DFT results

When alpha-AlCuCl4 is calculated with HSE06 hybrid DFT, the calculated band gap is 4.49 eV. As measured, AlCuCl4 (P-42c) has an optical gap of 4.3 eV (powder, diffuse reflectance edge).
We ran r2SCAN+rVV10 on As2Se2Cl (P-1) and found that its volume is 29.1 Å³/atom.
We ran r2SCAN meta-GGA on TaNbRhPt (Pmmm) and found that its states at Fermi level with spin-orbit coupling is 0.64 per eV per atom and its cohesive energy with spin-orbit coupling is 6.69 eV/atom.
We ran r2SCAN+rVV10 on RbUZrTe5 (Pmma) and found that its formation energy is -1.05 eV/atom.
We ran r2SCAN+rVV10 on C7H7BrOS (P2_12_12_1) and found that its mean Bader basin volume (C) is 11.2 Å³, its mean Bader basin volume (H) is 6.2 Å³, its mean Bader basin volume (O) is 18.1 Å³, its mean Bader basin volume (S) is 16.9 Å³ and its mean Bader basin volume (Br) is 36.7 Å³.
When CrNa2Cl2F2 (P-1) is calculated with r2SCAN+U, the volume is 18.3 Å³/atom.
We ran r2SCAN+U shifted to the HSE06 gap on Li8Ti4O11 (P1) and found that its refractive index at 589 nm (nearly perpendicular to the ab plane) is 1.78, its refractive index at 589 nm (at 14° from b) is 2.10 and its refractive index at 589 nm (at 8° from a) is 2.85.
When Rb3AgCo2Cl8 (P-3m1) is calculated with r2SCAN+U+rVV10, the electron density of states mass is 5.1 m_e, the effective density of conduction states at 300 K is 2.9e+20 per cm³, the distance to the next conduction band of its spin is 0.10 eV, the hole mass is 3.1 m_e, the hole density of states mass is 5.2 m_e and the effective density of valence states at 300 K is 3e+20 per cm³.
We ran r2SCAN+rVV10 on Mo3WTe2Se2S4 (P3m1) and found that its plasma frequency is 0.56 eV, its rms Fermi velocity is 1.95 ×10⁵ m/s, its resistivity times mean free path is 338 ×10⁻¹⁶ Ω m², its lowest plasma frequency is 0.00 eV, its highest plasma frequency is 0.68 eV and its resistivity times mean free path along best axis is 225 ×10⁻¹⁶ Ω m².
We ran r2SCAN+rVV10 on NbCuCs2S4 (Fddd) and found that its energy above hull is 0.0 meV/atom, its cohesive energy is 4.39 eV/atom and its density is 3.80 g/cm³.
When NiVF6 (P-1) is calculated with HSE06 hybrid DFT, the calculated band gap is 3.29 eV.
When PdMgSi2 (P2_1/m) is calculated with r2SCAN meta-GGA, the formation energy is -0.31 eV/atom.
When Sn4Zn3MgCa2 (P-4m2) is calculated with r2SCAN meta-GGA, the nearest neighbours (Zn–Sn) is 2.56 Å, the nearest neighbours (Mg–Sn) is 2.82 Å and the nearest neighbours (Ca–Zn) is 3.47 Å.
When HgCs2SeBr6 (I4/mmm) is calculated with r2SCAN + spin-orbit coupling, the valence spin splitting is 0.00 meV, the valence spin splitting coefficient α is 0.00 eV Å, the conduction spin splitting is 0.00 meV and the conduction spin splitting coefficient α is 0.00 eV Å.
We ran r2SCAN meta-GGA on La2IrGa12 (P4/nbm) and found that its states at the Fermi level is 0.20 per eV per atom.
We ran r2SCAN+rVV10 on GaY5Se5 (C2/m) and found that its mean Bader basin volume (Y) is 15.8 Å³, its mean Bader basin volume (Ga) is 34.2 Å³ and its mean Bader basin volume (Se) is 35.0 Å³.
We ran r2SCAN meta-GGA on KLi2Bi3S6 (C2/m) and found that its mean Bader basin volume (K) is 19.0 Å³, its mean Bader basin volume (Li) is 4.4 Å³, its mean Bader basin volume (Bi) is 22.6 Å³ and its mean Bader basin volume (S) is 32.5 Å³.
When Cu(O2)F (C2221) is calculated with r2SCAN+rVV10, the net magnetic moment is 0.00 μB/atom.
We ran r2SCAN meta-GGA on Pd4ZrSc2Si4 (Immm) and found that its electrons per atom (filled shells, Si 3p) is 3.1 and its band centre from the Fermi level (filled shells, Si 3p) is -3.44 eV.
When BiCa4SbO (I4mm) is calculated with r2SCAN+rVV10, the bulk over shear modulus is 1.45, the longitudinal sound speed is 4.53 km/s, the transverse sound speed is 2.72 km/s, the mean sound speed is 3.01 km/s, the Debye temperature is 303 K and the minimum lattice thermal conductivity is 0.64 W/(m K).
We ran r2SCAN meta-GGA on Cu3Si (Cmmm) and found that its formation energy is 0.02 eV/atom. Experimentally, Cu3Si (phase not stated) has a formation enthalpy of -13.6 kJ/mol.
We ran r2SCAN meta-GGA on perovskite ZnKF3 and found that its shear modulus is 39.9 GPa, its Young's modulus is 103 GPa, its Poisson ratio is 0.30, its density is 4.05 g/cm³, its hydrostatic bulk modulus is 84.7 GPa and its universal anisotropy index is 0.05. As measured, it has a shear modulus of 39.2 GPa (Voigt average of measured elastic constants), a Poisson's ratio of 0.289 (cubic perovskite, 295 K, Hill average of measured single-crystal elastic constants, ultrasonic pulse), a density of 4.02 g/cm³ (perovskite) and a bulk modulus of 79.97 GPa (cubic perovskite, 295 K, adiabatic, from single-crystal elastic constants, ultrasonic pulse).
We ran r2SCAN meta-GGA on Sc3AsOS (P2_1/m) and found that its states at the Fermi level is 0.42 per eV per atom.
We ran r2SCAN+U+rVV10 on MnTlIBr2 (P2_1/m) and found that its volume is 33.5 Å³/atom.
We ran r2SCAN+U+rVV10 on CrTlCl3 (Pnma) and found that its formation energy is -1.29 eV/atom.
We ran r2SCAN meta-GGA on AlGa4Au3Sr2 (P-4m2) and found that its permittivity at 633 nm (ε1) is -5.2 and its permittivity at 633 nm (ε2) is 19.
We ran r2SCAN+rVV10 on La2TlCl7 (C2/m) and found that its formation energy is -2.44 eV/atom.
When Li5VP2O8F2 (P2_1/c) is calculated with r2SCAN+U, the elastic constant (C44) is 42.6 GPa, the elastic constant (C55) is 59.6 GPa, the elastic constant (C66) is 52.0 GPa, the elastic constant (C15) is -3.2 GPa, the elastic constant (C25) is 2.2 GPa and the elastic constant (C35) is 3.7 GPa.
When Zr3Fe2Ir (P4/mmm) is calculated with r2SCAN meta-GGA, the permittivity at 633 nm (ε1) is 0.74 and the permittivity at 633 nm (ε2) is 22.
When PaCa2Cs3Se6 (C2/m) is calculated with r2SCAN+rVV10, the formation energy is -1.87 eV/atom.
We ran r2SCAN+U on AlNiNa2O4 (P2/m) and found that its net magnetic moment is 0.12 μB/atom.
When Au5Cu4Mn (P4/mmm) is calculated with r2SCAN meta-GGA, the absorption of a small sphere in water (400 to 700 nm) is 29 μm²/μm³ and the absorption of a small sphere in water (700 to 1350 nm) is 2.0 μm²/μm³.